1. Sr<sub>2</sub>Au<sub>3</sub>Si (space group No. 166): r2SCAN-L mean atomic volume 22.5 Å³ per atom
2. MgSO<sub>4</sub> (space group No. 31): PET-MAD-S 1.6+D3(BJ) (machine-learned potential) mean atomic volume 10.5 Å³ per atom; vs measured: MgSO4 (Pnma): volume 11.35 Å³/atom (diffraction)
3. Cu<sub>2</sub>InGaTe<sub>2</sub>Se<sub>2</sub> (space group No. 1): HISS mean atomic volume 25.8 Å³ per atom
4. Mo<sub>4</sub>Ru<sub>3</sub>Al (space group No. 123): PET-OMAD-S (machine-learned potential) mean atomic volume 14.5 Å³ per atom
5. In<sub>2</sub>Al<sub>3</sub>P<sub>4</sub>Sb (space group No. 160), under biaxial strain of +2% in the (11-20) plane: r2SCAN+D3(BJ) mean atomic volume 24.6 Å³ per atom
6. TiIrCoGe (space group No. 119): PBEsol mean atomic volume 13.1 Å³ per atom
7. Cd2GeS4 (space group I-42m): PBEsol mean atomic volume 24.5 Å³ per atom
8. Na2Hf2O5 (space group C2/m), +0.75% uniaxial strain along [100]: PBEsol mean atomic volume 16.6 Å³ per atom
9. FeCoSn<sub>3</sub>Si (space group No. 5): PET-OMat-S (machine-learned potential) mean atomic volume 17.1 Å³ per atom
10. Ta3NbSe8 (space group R-3m): rVV10 mean atomic volume 23.2 Å³ per atom
11. WRh (space group No. 129): LDA mean atomic volume 14.3 Å³ per atom
12. Ba2RuZnN (space group P4/mmm): SevenNet-l3i5 (machine-learned potential) (remark: doubtful: it relaxed to a cell whose proportions differ from the given one's by over 8%) mean atomic volume 25.6 Å³ per atom
13. TiAuZn<sub>2</sub> (space group No. 123): HISS+SOC mean atomic volume 15.6 Å³ per atom
14. PtO2F2 (space group P-1): vdW-DF-cx mean atomic volume 13.4 Å³ per atom
15. Fe<sub>5</sub>NiGa<sub>2</sub> (space group No. 139): PBEsol mean atomic volume 11.5 Å³ per atom
16. Sc<sub>2</sub>GeS (space group No. 194): MACE-MPA-0 (machine-learned potential) mean atomic volume 19.8 Å³ per atom